Computed values

We ran hybrid DFT (HSE06) on a neutral Sc-on-Mo antisite in MgSc2MoO6 (R3) (40-atom cell) and found that its calculated widest gap in the density of states around EF is 2.166 eV, its calculated HOMO-LUMO gap is 0.000 eV, its total spin magnetic moment of the cell is 5 μB and its largest local spin magnetic moment μ_spin is 0.998 μB.
When a substitutional Au impurity at the Pd site in PdCs₂Sb₂ (C2/c, monoclinic) (substituted fraction x = 1/6) is calculated with HSEsol, the calculated widest gap in the density of states around EF is 0.755 eV, the total spin magnetic moment of the cell is 1 μB and the largest local spin magnetic moment μ_spin is 0.092 μB.
We ran vdW-DF2 on a substitutional Br impurity at the S site (site 3 of 3) in a sheet of In₂S₃ (substituted fraction x = 1/12) and found that its calculated widest gap in the density of states around EF is 1.458 eV and its calculated HOMO-LUMO gap is 0.000 eV.
We ran DFT (PBEsol) on a substitutional Zr impurity at the Pt site in tetragonal PtS (substituted fraction x = 1/16) and found that its calculated widest gap in the density of states around EF is 0.231 eV and its calculated HOMO-LUMO gap is 0.000 eV. Measurements on undoped PtS (P42/mmc) find an optical gap of 0.8 eV (300 K, direct).
When a neutral Sc vacancy (site 3 of 3) in Sc5GaN6 (C2/m) (36-atom cell) is calculated with hybrid DFT (HSE06), the calculated widest gap in the density of states around EF is 1.697 eV and the calculated HOMO-LUMO gap is 0.000 eV.
We ran hybrid DFT (HSE06) on a substitutional Sn impurity at the Ga site (site 1 of 2) in GaInScN₃ (C2/m, monoclinic) (substituted fraction x = 1/4) and found that its calculated widest gap in the density of states around EF is 2.326 eV and its calculated HOMO-LUMO gap is 0.000 eV.
When a nanosheet of PtSn₂S₆ is calculated with DFT (r2SCAN), the calculated widest gap in the density of states around EF is 1.760 eV and the calculated HOMO-LUMO gap is 1.760 eV.
When Sn₂CdPb₃S₆ (P1̄, triclinic) is calculated with DFT (r2SCAN), the calculated widest gap in the density of states around EF is 0.719 eV and the calculated HOMO-LUMO gap is 0.719 eV.
We ran hybrid DFT (HSE06) on a substitutional Al impurity at the Mg site in cubic MgO₂ (substituted fraction x = 1/16) (remark: doubtful: the run may have ended in a false, metastable or unconverged electronic or spin state) and found that its calculated widest gap in the density of states around EF is 4.675 eV and its calculated HOMO-LUMO gap is 0.000 eV. Measurements on MgO2 (Pa-3) find an optical gap of 4.41 eV (nanostructure, UV-Vis absorption).
When Cd₂Si₂PAs₃ (C2, monoclinic) is calculated with revM11, the calculated widest gap in the density of states around EF is 5.875 eV and the calculated HOMO-LUMO gap is 5.875 eV.
We ran r2SCANh on a neutral vacant Cu site (site 1 of 2) in Cu₂MgP₂O₈ (C2, monoclinic) (52-atom simulation cell) and found that its calculated widest gap in the density of states around EF is 1.271 eV, its calculated HOMO-LUMO gap is 0.075 eV, its total spin magnetic moment of the cell is 7 μB and its largest local spin magnetic moment μ_spin is 0.891 μB.
When a substitutional Ga impurity at the Cd site in CdK₂AsH (P2₁/m, monoclinic) (substituted fraction x = 1/8) is calculated with hybrid DFT (HSE06) (remark: doubtful: the k-mesh, or the interpolation on it, may be too coarse), the calculated widest gap in the density of states around EF is 1.376 eV, the total spin magnetic moment of the cell is 1 μB and the largest local spin magnetic moment μ_spin is 0.119 μB.
We ran r2SCAN0 on Ba₂Se₃ (I4₁md, tetragonal) and found that its calculated widest gap in the density of states around EF is 2.448 eV and its calculated HOMO-LUMO gap is 2.448 eV.
When C substituting for Si (site 2 of 3) in TiSi3O8 (P3) (1 in 9) is calculated with HSEsol, the calculated widest gap in the density of states around EF is 6.002 eV and the calculated HOMO-LUMO gap is 6.002 eV.
When MoMgO₄ (C2/c, monoclinic) is calculated with HSE06+D3(BJ), the calculated widest gap in the density of states around EF is 4.443 eV and the calculated HOMO-LUMO gap is 4.443 eV. In experiments on MoMgO4 (C2/m), the band gap is 4.97 eV (single crystal, optical absorption edge).
We ran hybrid DFT (HSE06) on Al₄In₃As₇ (Cm, monoclinic) and found that its calculated widest gap in the density of states around EF is 1.464 eV and its calculated HOMO-LUMO gap is 1.464 eV.